DFT results

Q: What does r2SCAN+U give for rhombohedral Ni3Co2MnO8 (R-3m, #166)?
A: The density is 5.65 g/cm³, the energy above competing phases is 22 meV/atom and the states at Fermi level is 0.36 per eV per atom.

Q: What does DFT (r2SCAN) give for triclinic triarsenic acid (P1, #1)?
A: The volume is 11.6 Å³ per atom.
As measured, H5As3O10 (P-1) has a volume of 10.29 Å³/atom (diffraction).

Q: What does hybrid DFT (HSE06) give for CsK2Sb (Fm-3m)?
A: The formation energy is -0.46 eV per atom.

Q: What does PBEsol+DMFT at 600 K give for orthorhombic CsFeO2 (Ima2, #46) (double counting: following, kelvin: 600)?
A: The magnetic ions' share of the states at the poorer edge of the gap by DMFT, taken as 0 if there is no gap or a wide band sets it is 43 %.

Q: What does r2SCAN+U give for orthorhombic lanthanum manganese oxide (Imma, #74)?
A: The density is 6.64 g/cm³, the energy above competing phases is -33 meV/atom and the states at Fermi level is 0.04 per eV per atom.
As measured, LaMnO3 (phase not stated) has a density of 6600 kg/m³ (298 K, theoretical density from lattice constants).

Task: estimate the r2SCAN+U result for orthorhombic K2NiF5 (Cmc2_1, #36) (remark: the magnetic order is undecided).
Answer: largest atomic moment 0.93 μB, magnetisation 0.09 T and lead of parallel spins over the best other order 0.0 meV per magnetic atom

Q: What does diffusion Monte Carlo on cohesion (with LDA's fixed nodes, against r2SCAN) give for tetragonal triberyllium diphosphide (I-42d, #122)?
A: The correction by diffusion Monte Carlo to the cohesive energy is -0.31 eV per atom.

Task: estimate the DFT (r2SCAN) result for SrLa3Bi3Te (P4/mmm).
Answer: volume 37.1 Å³ per atom

Task: estimate the DFT-PBE result for tetragonal sodium zinc antimonide (P4/nmm, #129).
Answer: formation energy -0.31 eV per atom

Q: What does DFT-PBE give for monoclinic sodium metaniobate (P2_1/c, #14)?
A: The density is 4.37 g/cm³, the energy above competing phases is 76 meV/atom and the cohesive energy is 5.93 eV/atom.
Measurements on NaNbO3 (orthorhombic, Pbcm) find a density of 4.55 g/cm³.

Q: What does DFT (r2SCAN) give for Mn5P2Se2 (Pccm)?
A: The calculated band gap is 1.14 eV.

Task: estimate the DFT (r2SCAN) result for LaMnPO (P4/nmm).
Answer: largest atomic moment 3.72 μB, magnetisation 0.00 T and lead of parallel spins over the best other order -534.2 meV per magnetic atom
In the lab, it shows an ordered moment of 3.28 μB (ZrCuSiAs type tetragonal, powder, for Mn, neutron diffraction).

Q: What does r2SCAN+D4 give for (C2H3N3)2(I2) (P-1)?
A: The magnetic moment is 0.00 μB per atom.

Task: estimate the DFT (r2SCAN) result for rhombohedral Co2Al2Cr7S16 (R3m, #160).
Answer: calculated band gap 0.66 eV

Q: What does r2SCAN+U+rVV10 give for monoclinic Cs3Co2W2Cl13 (Cm, #8)?
A: The magnetic moment is 0.00 μB per atom.

Task: estimate the r2SCAN+U result for rhombohedral cobalt metagermanate (R-3, #148).
Answer: volume 9.9 Å³ per atom
As measured, CoGeO3 (C2/c) has a volume of 11.11 Å³/atom (diffraction).